{"formula": "tetragonal CaTiO3", "experiment": "volume = 11.76 Å³/atom (298 K, diffraction)", "xc": "GGA-PBEsol", "volume [Å³/atom]": 11.0}
{"formula": "ZnV2O6", "sg": "C2", "case": "+0.75% equibiaxial strain in (001)", "experiment": "unstrained ZnV2O6 (C2/m): smallest direct gap = 2.6 eV (powder, diffuse reflectance)", "xc": "GGA-PBE", "calculated smallest direct gap [eV]": 2.623}
{"formula": "NiCo2SiGe", "sg": "P3m1", "case": "strained +4.5% in shear between [11-20] and [0001]", "xc": "PET-MAD-S 1.6 (machine-learned potential)", "energy relative to the unstrained cell [meV/atom]": 4.877, "shear stress [GPa]": 2.907}
{"formula": "PdNi7Ge4Si4", "sg": "Pm", "case": "+1.6% uniaxial strain along [001]", "xc": "r²SCAN", "lattice constant a [Å]": 5.309, "lattice constant b [Å]": 6.707, "lattice constant c [Å]": 5.864, "density [g/cm³]": 7.317, "mean distance to the nearest neighbour [Å]": 2.308, "shortest distance from Si to its first shell of neighbours [Å]": 2.250}